Q: What does optB88-vdW give for neutral Va_K in KYGeS4 (space group P21) (28-atom supercell, referenced to the pure elements) (remark: doubtful: it includes the strain energy of another functional's geometry)?
A: The defect formation enthalpy ΔH_f is 4.17 eV.

Task: estimate the sX-LDA result for Bi_Te (next to 4 Cd) in ordered Cd0.5Zn0.5Se0.25Te0.75 (space group P-4m2) (site fraction 1/12) (remark: doubtful).
Answer: theoretical max. energy gap near E_F 0.384 eV and total magnetic moment per cell 1 Bohr magnetons

Q: What does HSE06 hybrid DFT give for CuCNS (space group P63mc)?
A: The unit-cell edge length a is 3.892 Å and the c-axis lattice parameter is 10.95 Å.
In the lab, it shows a = 3.85, c = 10.938 Å.

Task: estimate the r2SCAN+SOC result for neutral Au_Hf (10-fold site) in Hf3Au5 (space group P4/mmm) (32 atoms per supercell).
Answer: mean density of states in a window of roughly ±0.4 eV centred on E_F 0.433 states/eV per atom

Task: estimate the r2SCAN meta-GGA result for the Sc3IrGa2Al3(10-10) surface (space group P-62m) (17.2 Å thick layer).
Answer: mean density of states in a window of roughly ±0.2 eV centred on E_F 0.477 states/eV per atom

Task: estimate the r2SCAN+D3(BJ)-ATM result for the (100) surface of ScCuOS (space group P4/nmm) (10.8 Å film) (remark: doubtful: the cells may differ in a second way, such as a distortion that only some of them made, so their differences needn't come from the stated change).
Answer: surface energy per unit area 1.01 J/m^2

Task: estimate the HSE06 hybrid DFT result for neutral Al_In (site 1 of 3) in In5AlAs6 (space group R3) (24-atom supercell, referenced to the pure elements) (remark: doubtful: it includes the strain energy of another functional's geometry).
Answer: defect formation enthalpy ΔH_f -0.48 eV

Task: estimate the r2SCAN+D3(BJ) result for a sheet of VSn2S2Se4 (space group Cm) (2 layers).
Answer: mean density of states in a window of roughly ±0.2 eV centred on E_F 0.247 states/eV per atom, DOS spin polarization near E_F 77.94 % and largest local spin magnetic moment μ_spin 1.286 Bohr magnetons

Q: What does DFT (PBEsol) give for TaRhZn2 (space group Cmm2)?
A: The mean density of states in a window of roughly ±0.4 eV centred on E_F is 0.465 states/eV per atom, the G_VRH is 68.52 GPa, the E_Hill is 179.7 GPa, the Poisson's ratio (Voigt–Reuss–Hill average) is 0.311, the isotropic aggregate V_P is 4.599 km s⁻¹ and the transverse elastic wave velocity in the polycrystal is 2.407 km s⁻¹.

Task: estimate the HSE06 hybrid DFT result for Se_S (site 2 of 5) in TaW3S5Te3 (space group Pm) (site fraction 1/10).
Answer: mean density of states in a window of roughly ±0.4 eV centred on E_F 0.254 states/eV per atom

Q: What does MACE-MPA-0 (machine-learned potential) give for the Lu2BiO2(101) surface (space group I4/mmm) (7.2 Å thick layer)?
A: The surface energy per unit area is 0.71 J/m^2.

Q: What does r2SCAN meta-GGA give for the MoCo3Si5(11-20) surface (space group P3m1) (5.7 Å thick layer)?
A: The mean nearest-neighbour distance is 2.267 Å, the extent of the slab's atomic coordinates along the surface normal is 3.969 Å and the shortest interatomic distance is 2.236 Å.

Task: estimate the DFT (PBEsol) result for Sc2Ru3Al (space group Cmmm).
Answer: frequency of the lowest Γ-point optical mode (negative values denote imaginary frequencies) 107.0 cm^-1

Q: What does r2SCAN meta-GGA give for the Ti5Zn2Al(100) surface (space group I4/mmm) (4.0 Å thick layer)?
A: The surface energy per unit area is 1.81 J/m^2.

Task: estimate the HSE06 hybrid DFT result for the TiRuPtAl(110) surface (space group P4mm) (6.6 Å thick layer).
Answer: mean density of states in a window of roughly ±0.2 eV centred on E_F 0.370 states/eV per atom

Q: What does r2SCAN meta-GGA give for the CuNiO2(100) surface (space group C2/m) (12.1 Å thick layer) (remark: doubtful)?
A: The CBM depth below vacuum is 4.45 eV.

Task: estimate the rVV10 result for a two-dimensional structure of Sn2ZnO3 (space group Pmmn) (1-layer slab).
Answer: cleavage energy 0.31 J/m^2

Task: estimate the rVV10 result for a neutral Te vacancy (site 3 of 3) in MgHg3Te4 (space group Pmn21) (32-atom cell, from the pure elements) (remark: doubtful: it includes the strain energy of another functional's geometry).
Answer: defect formation enthalpy ΔH_f 1.02 eV

Task: estimate the HSE06 hybrid DFT result for Fr2ThI6 (space group P-3m1).
Answer: theoretical VBM–CBM gap 4.09 eV

Task: estimate the r2SCAN+D4 result for ordered In0.8Al0.2P (space group I-4m2) (remark: doubtful: it includes the strain energy of another functional's geometry).
Answer: formation energy from the elements -0.42 eV per atom

Task: estimate the HSE12s result for ordered Cd0.5Zn0.5Te (space group Pmc21).
Answer: theoretical min. direct gap 1.864 eV

Task: estimate the r2SCAN meta-GGA result for neutral Sc_In in MgSc2In (space group Cmcm) (32 atoms per supercell).
Answer: average outward relaxation of the first-neighbor shell around the defect -0.004 Å and displacement d_max of the most displaced host atom 0.103 Å

Task: estimate the r2SCAN meta-GGA result for vanadium substituting for niobium in Zr4NbZn3 (space group P4/mmm) (site fraction 1/4).
Answer: ΔE_sub -0.25 eV

Q: What does r2SCAN+SOC give for Ca3W2N6 (space group I4/mmm) (remark: doubtful: it includes the strain energy of another functional's geometry)?
A: The formation energy from the elements is -1.09 eV per atom.